Si5C3Ge2 (I-4m2) was studied in GFN1-xTB (tight binding), where its elastic constant C33 equals 219.4 GPa, its elastic constant C44 equals 87.10 GPa, its Poisson's ratio (Hill average) equals 0.273, its Vickers hardness (empirical estimate) equals 11.58 GPa, its longitudinal speed of sound in a polycrystal equals 8.344 km/s and its transverse speed of sound in a polycrystal equals 4.659 km/s.
ordered InP0.5As0.25Sb0.25 (No. 82) was studied in PBEsol, where its shear modulus (Hill average) equals 27.01 GPa, its Young's modulus (Hill average) equals 69.89 GPa, its elastic constant C11 equals 80.61 GPa, its elastic constant C12 equals 44.40 GPa, its elastic constant C13 equals 44.86 GPa and its elastic constant C33 equals 79.41 GPa.
tungsten(IV) telluride (No. 160) (ε_biax = +3% in the (0001) plane, all other strains zero) was studied in DD-RSH-CAM, where its theoretical band gap equals 0.88 eV. In the lab, WTe2 (1T' monolayer, Pmn21) shows a band gap of 0.06 eV (monolayer, film, doped, ARPES).
Zr2TiRh (No. 123) was studied in HSE06, where its theoretical band gap equals 0.00 eV.
TiPt2Se5Te (No. 8) (pressurized to 3 GPa) was studied in rVV10, where its lowest optical phonon at the zone centre (negative if imaginary) equals 46.51 cm⁻¹.
In2Bi (No. 194) was studied in PBEsol, where its density of states within about 0.2 eV of the Fermi level equals 0.396 states/eV per atom.
Mg6ZnSi (No. 200) was studied in r2SCAN, where its phonon-limited resistivity at 300 K equals 20.1 μΩ cm.
Ca6ZrS8 (No. 225) was studied in r2SCAN, where its formation energy equals -2.36 eV per atom.
Within HSE06, distrontium germanide (No. 225) is found to have a theoretical smallest direct gap of 0.767 eV.
MnIr2 (No. 65) was studied in PBEsol, where its density of states within about 0.2 eV of the Fermi level equals 1.013 states/eV per atom, its spin polarisation near the Fermi level equals 8.67 % and its largest spin moment on one atom equals 2.120 μB.
Within AM05, Cu5In (P-62m) is found to have a volume of 12.8 Å³ per atom.
Within HSE06+D3, Mg2Al2S3Te2 (P-3m1) (-2.4% biaxial strain in the (0001) plane, other dimensions held) is found to have a theoretical band gap of 2.74 eV.
ordered LaPtSb0.75As0.25 (No. 44) was studied in r2SCAN (remark: doubtful: the cell and its end members may not have kept one structure), where its energy of mixing from LaPtAs and LaPtSb in the P63/mmc structure equals 8.694 meV/atom.
RhSn2 (No. 140) was studied in MACE-MPA-0 (machine-learned potential) (remark: without LO-TO splitting), where its highest zone-center phonon equals 161 cm⁻¹.
anti-Ruddlesden–Popper Ca4Bi2O ([100]–[001] shear strain: +3%) was studied in LDA (VWN), where its theoretical band gap equals 0.71 eV.
Within rVV10, Hf3SeS5 (No. 146) is found to have a volume of 23.3 Å³ per atom.
Within QSGW, ilmenite-type zinc metagermanate (No. 148) is found to have a theoretical smallest direct gap of 6.246 eV.
ordered NaCaP0.5As0.5 (No. 99) was studied in LDA (remark: doubtful), where its electron effective mass equals 0.23 electron masses.
Within PBEsol, Cs2SbOF5 (I4mm) (remark: without LO-TO splitting) is found to have a highest zone-center phonon of 769 cm⁻¹.
Within EV93, diyttrium triselenide (No. 12) is found to have a theoretical band gap of 1.60 eV.
Within r2SCAN, A15 wolfram ((110) plane strained biaxially by -1.2%) (remark: without LO-TO splitting) is found to have a highest zone-center phonon of 262 cm⁻¹.
Within PET-MAD-S 1.6 (machine-learned potential), LuTiN2 (No. 166) is found to have a lowest optical phonon at the zone centre (negative if imaginary) of 173.2 cm⁻¹.
GaAlS3 (Cc) (+1.5% uniaxial strain along [001]) was studied in r2SCAN+D3(BJ)-ATM, where its energy relative to the unstrained cell equals 1.341 meV/atom and its uniaxial stress, positive in tension equals 1.329 GPa.
Within r2SCAN+rVV10, SnS (Cmc21) (-1.5% biaxial strain in the (001) plane) is found to have an energy relative to the unstrained cell of 2.177 meV/atom and a mean in-plane stress, positive in tension of -0.941 GPa.
Within r2SCAN, B2AsN (No. 115) ((001) plane strained biaxially by +1.5%) is found to have a volume of 9.8 Å³ per atom.
AlSnTe3 (P-31m) (+1% biaxial strain in the (0001) plane) was studied in rVV10, where its volume equals 33.7 Å³ per atom.
Cu3Au-type ZrIr3 (same cell size and shape as ZrPt3) was studied in LDA, where its density of states within about 0.2 eV of the Fermi level equals 0.735 states/eV per atom and its mean Fermi velocity equals 4.980 10⁵ m/s.
ReSTe (No. 187) was studied in r2SCAN+rVV10 (remark: without LO-TO splitting), where its highest zone-center phonon equals 392 cm⁻¹.
Within OFR2, CaSnSe2 (No. 123) is found to have a formation energy of -1.29 eV per atom.
Sc2O (P-3m1) was studied in LAK, where its formation energy equals -2.07 eV per atom.
LaTeF (No. 166) was studied in PET-MAD-S 1.6 (machine-learned potential), where its formation energy equals -2.98 eV per atom.
Within WC, AgHg2InS4 (I-42m) is found to have a formation energy of -0.39 eV per atom.